Formula	Space group	System	Theory	Remark	Magnetic moment [μB/atom]	expt.
CoPd3	Pm-3m	on the lattice of Pd3Ir	PW91	-	0.79	unstrained CoPd3 (alloy, Fm-3m): saturation moment per atom 0.85 μB (magnetic induction)
CaTiCd4Sb4	P2/m	-	r²SCAN	-	0.19	-
Na6MnCl8	Fm-3m	+3% uniaxial strain along [110]	PBE0	-	0.33	-
GdCoNi4	Cmmm	+1.5% uniaxial strain along [100]	r²SCAN+rVV10	-	1.73	-
trigonal Co₄Fe₃Ge₃Ni₂	P3̄m1	keeping the Fe₃Co₄Ni₂Si₃ lattice	PBE	-	1.11	-
orthorhombic CoFeNiPt	Pmmm	(001)-plane biaxial strain: +1.5%	PBE	-	1.45	unstrained Fe0.25Co0.25Ni0.25Pt0.25 (alloy, Fm-3m): saturation moment per atom 1.456 μB (50 K, isothermal magnetization curve)
Li4CuNiO4	Aea2	-	r²SCAN	-	0.30	-
orthorhombic O₄TiV	Pmc2₁	(001)-plane biaxial strain: -1%	PBE	-	0.17	-
rhombohedral Co₃Se₂Sn₂	R3̄m	-	PBE	-	0.12	-
monoclinic Ag₃Fe₃Se₄	Cm	-	revTPSS	-	1.05	-
trigonal LaNdO₃	P3m1	(0001)-plane biaxial strain: +1%	PBE	-	0.60	-
CoPt6Si	P4/mmm	-	PBE	-	0.00	-
ErSi2	P6/mmm	-3% biaxial strain in the (0001) plane, other dimensions held	PBEsol	-	0.71	-
tetragonal BiFeO₃ (bismuth ferrite)	P4mm	-	PW91	-	0.00	BiFeO3 (perovskite): saturation moment per atom 0.01 μB (in a saturating field, 5 K, weak ferromagnetism of canted antiferromagnet, epitaxial film, SQUID magnetometry)
L10 NiFe	P4/mmm	+0.5% uniaxial strain along [100]	PBE	-	1.63	unstrained NiFe (alloy, Fm-3m): saturation moment per atom 1.64 μB (magnetic induction)
cubic Ag₂MnRh	Fm3̄m	under an applied pressure of 3 GPa	LDA (VWN)	-	1.14	-
rhombohedral FeO₃Sb	R3c	(0001)-layered antiferromagnetic order	LAK	-	0.00	-
monoclinic Co₂Fe₃	C2/m	-	PBE	-	2.26	-
trigonal Co₃NiPbSi	P3m1	under uniaxial strain of -0.5% in the [0001] direction	PBE	-	0.40	-
Li4NbCu3O8	C2/m	+4.5% biaxial strain in the (001) plane	PBEsol	doubtful	0.18	-
orthorhombic CoW₇	Cmmm	-	r²SCAN	-	0.28	-
tetragonal AlMn₃Zn₂	P4/mmm	-	r²SCAN	-	1.55	-
Cu2Sb-type dimanganese antimonide	-	(001) biaxial strain, ε∥ = -2.4%, ε⊥ = 0	PBE	-	0.00	unstrained Mn2Sb (P4/nmm): saturation moment per atom 0.624 μB
CeTe3	-	sheet	LDA	doubtful	0.17	-